Simulation summary

Formula	Space group	System	Functional	Remark	Result	experimental value
zirconium molybdenum nitride (ZrMoN2)	P-3m1, trigonal	-	GGA-PBEsol	doubtful	D(E) averaged from about 0.2 eV below to about 0.2 eV above EF 0.322 states/eV per atom; mean carrier speed at the Fermi energy 3.482 10⁵ m/s	-
cubic diamond (C)	-	ε_[001] = +1.5%, uniaxial	non-SCC DFTB (tight binding)	-	computed bandgap energy 7.45 eV	unstrained C (diamond, Fd-3m): band gap 5.5 eV (300 K)
Co-Cu-Al compound CoCuAl	Pm, monoclinic	at 7.5 GPa	GGA-PBE	-	first-shell Al bond distance (max.) 2.783 Å; ΔV/V -4.724 %	-
calcite-type InBO3	R-3c	-	GGA-PBEsol	-	εs 10.1	-
lithium strontium iron oxide (LiSr2Fe3O6)	Fmmm, orthorhombic	-	PBE+U	-	V/N 13.9 Å3/atom	-
Eu-Tl-Al compound Eu4TlAl	F-43m, cubic	-	PBE+U	-	magnetic moment per atom 4.96 μ_B/atom	-
delta3-MoN	-	biaxial ε∥ = +1%, (0001) plane	MACE-MPA-0 (machine-learned potential)	-	V/N 10.1 Å3/atom	unstrained MoN (P63mc): volume 10.01 Å³/atom (diffraction)
SnSi2CGe2	P3m1, trigonal	biaxial ε∥ = +1%, (0001) plane	HSE	-	computed bandgap energy 0.00 eV	-
magnesium zinc hafnium oxide (MgZnHf2O6)	R3, rhombohedral	-	GGA-PBEsol	-	heat of formation -3.02 eV atom⁻¹	-
Na4AsBr	I4/mmm, tetragonal	biaxial ε∥ = -1%, (001) plane	GGA-PBE	without LO-TO splitting	ω_max(Γ) 203 1/cm	-
GaAlN2	P3m1	-1% biaxial strain in the (0001) plane	HSE06@PBE	-	computed bandgap energy 3.60 eV	-
copper aluminum selenide (Cu2AlSe2)	I4/mmm, tetragonal	-	r²SCAN	-	D(E) averaged from about 0.2 eV below to about 0.2 eV above EF 0.333 states/eV per atom	-